Computed values

Measurements on GeCrTe3 (R-3) find a net moment of 0.6 μB/atom (roughly, at 2 K, by SQUID magnetometry, on a single crystal). With DFT (LDA), we obtain for GeCrTe3 (R-3) (-1% biaxial strain in the (0001) plane) a magnetic moment per atom of 0.60 μB/atom.
With DFT (LDA), we obtain for FeOF (iron(III) oxyfluoride) (Pmn2₁) (-2.4% biaxial strain in the (001) plane) a magnetic moment per atom of 0.00 μB/atom.
Calculations on CsCuBr₃ (cesium tribromocuprate(II)) (P6₃/mmc) with MS2 yield a magnetic moment per atom of 0.20 μB/atom.
With DFT (r2SCAN), we obtain for GeMn₄O₇ (P6₃) a magnetic moment per atom of 0.00 μB/atom.
Calculations on CoSnF₆ (Fm-3m) with hybrid DFT (HSE06) yield a magnetic moment per atom of 0.38 μB/atom.
Calculations on Cu2MnNiF7 (Imma) with PBE+U yield a magnetic moment per atom of 0.68 μB/atom.
With DFT (r2SCAN), we obtain for CoAl₂ (P-3m1) (at 2 GPa) a magnetic moment per atom of 0.27 μB/atom.
Calculations on NiAs-type manganese monoselenide (P6₃/mmc) (-1% uniaxial strain along [1-100]) with DFT-PBEsol yield a magnetic moment per atom of 0.00 μB/atom.
With DFT-PBEsol, we obtain for CoZnOS (P3m1) (+2.4% biaxial strain in the (0001) plane) a magnetic moment per atom of 0.75 μB/atom.
Calculations on CoF₃ (cobaltic fluoride) (R-3c) with DFT-PBEsol yield a magnetic moment per atom of 0.68 μB/atom.
Calculations on 1T-chromium disulfide (+1.2% uniaxial strain along [1-100]) with DFT (LDA) yield a magnetic moment per atom of 0.69 μB/atom.
With DFT (r2SCAN), we obtain for La₂Co₃ (Cmce) (+2% uniaxial strain along [100]) a magnetic moment per atom of 0.64 μB/atom.
With PBE+U, we obtain for Gd₂AgSiP (Cmc2₁) a magnetic moment per atom of 0.00 μB/atom.
With DFT-PBE, we obtain for beta-titanous chloride (P6₃/mcm) a magnetic moment per atom of 0.04 μB/atom.
Calculations on BiRuO₃ (Pm-3m) with DFT (r2SCAN) yield a magnetic moment per atom of 0.23 μB/atom.
With DFT-PBE, we obtain for thiospinel Sc₂MnS₄ (+1.6% uniaxial strain along [001], other dimensions held) a magnetic moment per atom of 0.71 μB/atom.